Task: estimate the DD-r2SCANH with spin-orbit coupling result for Zn$_{2}$SF$_{2}$ (space group P4$_{2}$/nmc, tetragonal).
Answer: theoretical band gap E$_{g}$ 4.64 eV

Q: What does DFT-HSE06 give for TiSn2O4 (space group P42/mbc)?
A: The theoretical band gap E$_{g}$ is 1.96 eV.
Experimentally, it has an optical gap of 1.5 eV (roughly, the onset of the photovoltage, at an unstated temperature, by surface photovoltage spectroscopy, on a powder).

Q: What does DFT-HSE06 give for ULa$_{2}$O$_{6}$ (space group Immm, orthorhombic)?
A: The theoretical band gap E$_{g}$ is 3.25 eV.

Q: What does DFT-HSE06 give for TlLa11Nb4O28 (space group Pm)?
A: The theoretical band gap E$_{g}$ is 3.46 eV.

Task: estimate the DFT-r2SCAN result for Sr$_{2}$KSi$_{3}$ON$_{5}$ (space group P2$_{1}$/c, monoclinic).
Answer: theoretical band gap E$_{g}$ 3.01 eV

Task: estimate the DFT-HSE06 result for Cs2HgSnS4 (space group P2/c).
Answer: theoretical band gap E$_{g}$ 3.00 eV

Task: estimate the DFT-r2SCAN result for Sc2WO6 (space group P-31m).
Answer: theoretical band gap E$_{g}$ 2.81 eV

Task: estimate the DFT-r2SCAN result for Al$_{2}$Ba$_{6}$Te$_{3}$O$_{18}$ (space group Immm, orthorhombic).
Answer: theoretical band gap E$_{g}$ 2.25 eV

Q: What does r2SCAN+rVV10 give for AgLiKAsSe$_{2}$S$_{2}$ (space group C2, monoclinic)?
A: The theoretical band gap E$_{g}$ is 1.04 eV.

Task: estimate the r2SCAN+rVV10 result for AcLa$_{24}$As$_{23}$ (space group I422, tetragonal).
Answer: theoretical band gap E$_{g}$ 0.00 eV

Q: What does DFT-HSE06 give for Y$_{3}$DyS$_{6}$ (space group P2$_{1}$/m, monoclinic) (remark: 4f levels left out)?
A: The theoretical band gap E$_{g}$ is 1.38 eV.

Q: What does DFT-HSE06 give for BeCd$_{3}$S$_{4}$ (space group I-42m, tetragonal)?
A: The theoretical band gap E$_{g}$ is 2.71 eV.